| crystal | space group | system | theory | remark | V/N [Å³/atom] | measured |
|---|---|---|---|---|---|---|
| Cr4Nb2Si5 | Ibam | - | DFT-PBE | - | 13.1 | - |
| α-quartz GeO2 | P3121 | - | PET-MAD-S 1.6+D3(BJ) (machine-learned potential) | - | 13.4 | volume = 13.53 Å³/atom (diffraction) |
| α-Cr₂O₃ | - | under uniaxial strain of -2.25% in the [0001] direction | DFT-PBEsol | - | 9.3 | unstrained Cr2O3 (R-3c): volume = 9.66 Å³/atom (diffraction) |
| TlCuMnN₂ | P4̄m2 | - | DFT (LDA) | doubtful | 14.6 | - |
| zinc-blende NbN | - | - | DFT-PBE | - | 13.5 | NbN (Fm-3m): volume = 10.50 Å³/atom (diffraction) |
| Zn₃P₂ | Ia3̄ | - | DFT-PBE | - | 18.8 | Zn3P2 (P42/nmc): volume = 18.59 Å³/atom (diffraction) |
| LaSi₂ | P4₁32 | - | DFT-PBEsol | - | 21.5 | - |
| PbVO₃ | P4mm | FM state | DFT-PBEsol | - | 13.3 | PbVO3 (P4mm): volume = 13.49 Å³/atom (293 K, diffraction) |
| CaMgFeH₆ | F4̄3m | ε_biax = -0.75% in the (110) plane | SevenNet-0 (machine-learned potential) | - | 8.5 | - |
| ordered Mg₀.₂₅Zn₀.₇₅O | Pm3̄m | - | DFT-PBEsol | - | 9.6 | - |
| NiAl₂ | P3̄m1 | - | rev-vdW-DF2 | - | 13.8 | - |
| Y₄PO₄Cl | C2/m | - | DFT-PBE | - | 18.1 | - |